Q: What does r2SCAN give for HgBa2S3 [Pnma]?
A: The hole mass (harmonic mean over directions) is 0.758 m_e.

Task: estimate the SCAN result for MgCdZn2O4 [R3m].
Answer: hole mass (harmonic mean over directions) 0.678 m_e

Task: estimate the LDA result for BS [Fmm2].
Answer: hole mass (harmonic mean over directions) 0.665 m_e
When BS (R-3m) is measured, the hole mass is 0.93 m_e (in the basal plane, 295 K, micro-ARPES).

Task: estimate the vdW-DF3-opt2 result for AlGa2B2N5 [R3m].
Answer: hole mass (harmonic mean over directions) 0.700 m_e

Task: estimate the rVV10 result for CI3F3Si [C2/m].
Answer: hole mass (harmonic mean over directions) 1.732 m_e

Task: estimate the r²SCAN+D3(BJ) result for C12H10I2CdN2O4 [P-1].
Answer: hole mass (harmonic mean over directions) 0.746 m_e

Q: What does rev-vdW-DF2 give for GaBNP [C2/m] (remark: doubtful)?
A: The hole mass (harmonic mean over directions) is 0.455 m_e.

Q: What does r²SCAN+rVV10 give for C26H10N4Se4 [P-1] (in the C26H10N4S4 lattice) (remark: doubtful)?
A: The hole mass (harmonic mean over directions) is 1.501 m_e.

Task: estimate the HSE06+D3 result for C6H4BrNO3 [P2_1/c] (at 3 GPa) (remark: doubtful).
Answer: hole mass (harmonic mean over directions) 1.024 m_e

Q: What does WC give for Bi2Au3KRb2 [R-3m] (under +4.5% shear between [0001] and [11-20])?
A: The hole mass (harmonic mean over directions) is 0.353 m_e.

Task: estimate the BEEF-vdW result for Ca2Cs2PAs [I-4m2] (remark: doubtful).
Answer: hole mass (harmonic mean over directions) 1.282 m_e

Task: estimate the r²SCAN+D3(BJ) result for C6H2B2Cl2Se4 [P-1] ((001) in-plane biaxial strain of -1%) (remark: doubtful).
Answer: hole mass (harmonic mean over directions) 2.688 m_e

Task: estimate the HSE06 result for CoMgC4N4Se4 [I-4] (remark: doubtful).
Answer: hole mass (harmonic mean over directions) 6.447 m_e

Task: estimate the r2SCAN result for SnBe2GePAs3 [P1] (at 0.5 GPa).
Answer: hole mass (harmonic mean over directions) 0.219 m_e

Task: estimate the BEEF-vdW result for SnSb4Se7 [P-3m1] (remark: doubtful).
Answer: hole mass (harmonic mean over directions) 0.846 m_e

Task: estimate the HLE16 result for InNaP [P-1].
Answer: hole mass (harmonic mean over directions) 0.439 m_e

Task: estimate the PBEsol result for MoAl6O12 [R-3] (remark: doubtful).
Answer: hole mass (harmonic mean over directions) 0.993 m_e

Q: What does r²SCAN+D3(BJ) give for C10H9BrClNO2 [P2_1] (at 2 GPa)?
A: The hole mass (harmonic mean over directions) is 3.198 m_e.

Task: estimate the PBEsol result for ZnMgSe2 [R3m].
Answer: hole mass (harmonic mean over directions) 0.336 m_e

Task: estimate the r²SCAN+D3(BJ)+SOC result for Na5NpO6 [C2/m] (+1.5% biaxial strain in the (100) plane) (remark: doubtful).
Answer: hole mass (harmonic mean over directions) 6.504 m_e

Q: What does mBEEF give for LuAgS2 [I41md] (at 3 GPa)?
A: The hole mass (harmonic mean over directions) is 0.538 m_e.

Task: estimate the PBEsol result for Ga4Al4P5As3 [Pmm2].
Answer: hole mass (harmonic mean over directions) 0.234 m_e

Q: What does optB88-vdW give for V2OH2F2 [C2/c] (+2.4% shear strain between [010] and [001]) (remark: doubtful)?
A: The hole mass (harmonic mean over directions) is 4.118 m_e.

Task: estimate the SCAN+rVV10 result for C10H24Cu2N4O8 [P-1] (at 2 GPa) (remark: not the ground state; doubtful).
Answer: hole mass (harmonic mean over directions) 2.695 m_e